Computed values

pyrite CoS₂ by PBEsol -> volume per atom 13.1 Å³ per atom [experiment: volume = 14.16 Å³/atom (295 K, diffraction)]